{"compound": "Si", "space_group": "Ia-3", "method": "r²SCAN", "lattice constant a [Å]": 6.644, "measured": "a = 6.636 Å (bc8)"}
{"compound": "SrTiO3", "space_group": "R3m", "system": "V substituting for Ti, 14.3% V", "method": "PBEsol", "lattice constant a [Å]": 5.490, "lattice constant c [Å]": 6.726, "mean distance from the doped site to its 6 nearest neighbours [Å]": 1.906, "change in volume per atom [%]": -1.010}
{"compound": "YSc2N3", "space_group": "I4/mmm", "method": "r²SCAN", "lattice constant a [Å]": 3.302, "lattice constant c [Å]": 13.91}
{"compound": "ScTaRu2Si2", "space_group": "Pmn21", "method": "PBE", "lattice constant a [Å]": 4.010, "lattice constant b [Å]": 6.304, "lattice constant c [Å]": 7.297, "density [g/cm³]": 8.718, "mean distance to the nearest neighbour [Å]": 2.535, "shortest distance between two atoms [Å]": 2.420}
{"compound": "BiSbSeTe2", "system": "ultrathin sheet", "method": "PBE", "lattice constant a [Å]": 4.277, "lattice constant b [Å]": 7.424, "mean distance to the nearest neighbour [Å]": 2.992, "height between the outermost atoms [Å]": 7.205, "mean distance from Bi to its 6 nearest neighbours [Å]": 3.079}
{"compound": "ordered Hf0.5Zr0.5Br4", "space_group": "P2", "system": "point defect Te_{Br} (site 2 of 4), sublattice concentration 1/32", "method": "PBE+D3(BJ)", "lattice constant a [Å]": 6.536, "lattice constant b [Å]": 7.850, "lattice constant c [Å]": 6.691, "mean distance from the doped site to its nearest neighbour [Å]": 2.727, "change in volume per atom [%]": 0.612}
{"compound": "InAlS3", "space_group": "R32", "method": "PBEsol", "lattice constant a [Å]": 6.315, "lattice constant c [Å]": 16.88}
{"compound": "cubic zinc(II) selenide", "method": "PBEsol", "lattice constant a [Å]": 5.641, "density [g/cm³]": 5.341, "mean distance to the nearest neighbour [Å]": 2.443, "mean distance from Se to its 4 nearest neighbours [Å]": 2.443, "measured": "a = 5.67 Å (cubic), density 5.262 g/cm³ (zincblende)"}
{"compound": "Ga5AlP3As3", "space_group": "Pmm2", "method": "PBEsol", "lattice constant a [Å]": 3.928, "lattice constant b [Å]": 3.928, "lattice constant c [Å]": 16.63}
{"compound": "InGa2As2Sb", "space_group": "Cm", "system": "under -1% of biaxial strain in the (001) plane (on the ordered crystal's own axes)", "method": "PBEsol", "lattice constant a [Å]": 7.295, "lattice constant b [Å]": 12.54, "lattice constant c [Å]": 4.149}
{"compound": "L12 Ag3In", "method": "PBEsol", "lattice constant a [Å]": 4.138, "measured": "a = 4.144 Å (diffraction)"}
{"compound": "silicon dioxide", "space_group": "C2", "system": "point defect N_{O} (site 3 of 8), 12.5% N substitution", "method": "PBE", "lattice constant a [Å]": 7.751, "lattice constant b [Å]": 12.16, "lattice constant c [Å]": 4.981, "mean distance from the doped site to its 2 nearest neighbours [Å]": 1.696, "change in volume per atom [%]": 2.946}